First-principles data

Sn2TiS6 (space group P-31m) | DFT-LDA | bulk modulus: 44 GPa
RbCuFeTe2 (space group I-4m2) | MACE-MPA-0 (machine-learned potential) (remark: not the ground state) | bulk modulus: 24 GPa
SrPb2Te2Se (space group No. 71) | DFT (r2SCAN) | bulk modulus: 42 GPa
BaPd3Ge (space group Imma) | PET-OMat-S (machine-learned potential) | bulk modulus: 75 GPa
copper indium sulfide (CuInS2) (space group No. 39) | MACE-MPA-0 (machine-learned potential) | bulk modulus: 59 GPa; vs observed: CuInS2 (I-42d): bulk modulus 75 GPa
FePtPd3Mn3 intermetallic (space group No. 25) | SevenNet-0 (machine-learned potential) (remark: not the ground state) | bulk modulus: 165 GPa
BaMnS2O8 (space group No. 148) | MACE-MPA-0 (machine-learned potential) | bulk modulus: 49 GPa
Pt7Ni intermetallic (space group No. 225) | MACE-MPA-0 (machine-learned potential) | bulk modulus: 244 GPa
rhenium molybdenum oxide (ReMo3O12) (space group No. 229) | PET-OMat-S (machine-learned potential) | bulk modulus: 202 GPa
hafnium zirconium oxide (HfZrO4) (space group No. 6) | hybrid DFT (HSE06) | bulk modulus: 240 GPa
Zr3Ga (space group Pm-3m) | DFT (r2SCAN) | bulk modulus: 105 GPa
Co8RuIr intermetallic (space group No. 156) | SevenNet-0 (machine-learned potential) | bulk modulus: 228 GPa
TiTaFePt intermetallic (space group No. 216) | EAM (force field) | bulk modulus: 170 GPa
AgHF2 (space group No. 194) | hybrid DFT (HSE06) | bulk modulus: 38 GPa
InTlF6 (space group R-3), on the lattice of BiTlF6 | DFT (PBEsol) (remark: doubtful: it relaxed to a cell whose proportions differ from the given one's by over 8%) | bulk modulus: 11 GPa
InSc3N4 (space group Imm2), on the lattice of GaSc3N4 | DFT (r2SCAN) | bulk modulus: 214 GPa
SrMg4Ag5 intermetallic (space group No. 123) | PET-OMat-S (machine-learned potential) | bulk modulus: 51 GPa
barium scandium gold telluride (BaScAuTe3) (space group No. 63) | PET-OMat-S+D3(BJ) (machine-learned potential) | bulk modulus: 42 GPa
SnGeSi4 (space group Cm) | PET-OMAD-S (machine-learned potential) | bulk modulus: 73 GPa
InGa2 intermetallic (space group No. 139) | DFT (PBEsol) | bulk modulus: 54 GPa
sodium magnesium mercury fluoride (Na2MgHgF6) (space group No. 146), R3-type order, 77% pairs of dissimilar atoms | PET-MAD-S 1.6 (machine-learned potential) | bulk modulus: 63 GPa
silver gallium selenide (AgGaSe2) (space group No. 84), constrained to the AgAlSe2 lattice | DFT (r2SCAN) | bulk modulus: 11 GPa; vs observed: unstrained AgGaSe2 (chalcopyrite, I-42d): bulk modulus 65 GPa
Ga5P2As2Sb (space group No. 5) | MACE-MPA-0 (machine-learned potential) | bulk modulus: 67 GPa
lutetium scandium oxide (Lu3ScO6) (space group No. 148) | SevenNet-0 (machine-learned potential) | bulk modulus: 155 GPa
yttrium platinum germanide (YPt2Ge2) (space group No. 129) | PET-OMat-S (machine-learned potential) | bulk modulus: 126 GPa
VIrGe (space group P-42m), on the lattice of TaIrGe | PET-OMat-S (machine-learned potential) | bulk modulus: 104 GPa
TiTaFeRh intermetallic (space group No. 216) | DFT (PBEsol) | bulk modulus: 216 GPa
LuNiIn2 intermetallic (space group No. 63) | PET-OMat-S (machine-learned potential) | bulk modulus: 83 GPa
platinum zinc silicide (Pt2ZnSi2) (space group No. 12) | DFT (r2SCAN) | bulk modulus: 160 GPa
titanium iron silicide (TiFe2Si) (space group No. 225) | DFT (PBEsol) | bulk modulus: 251 GPa
Ta4Mo (space group R-3m) | DFT (PBEsol) | bulk modulus: 221 GPa
TaV3Pd4 (space group Pmm2) | PET-OMat-S (machine-learned potential) | bulk modulus: 183 GPa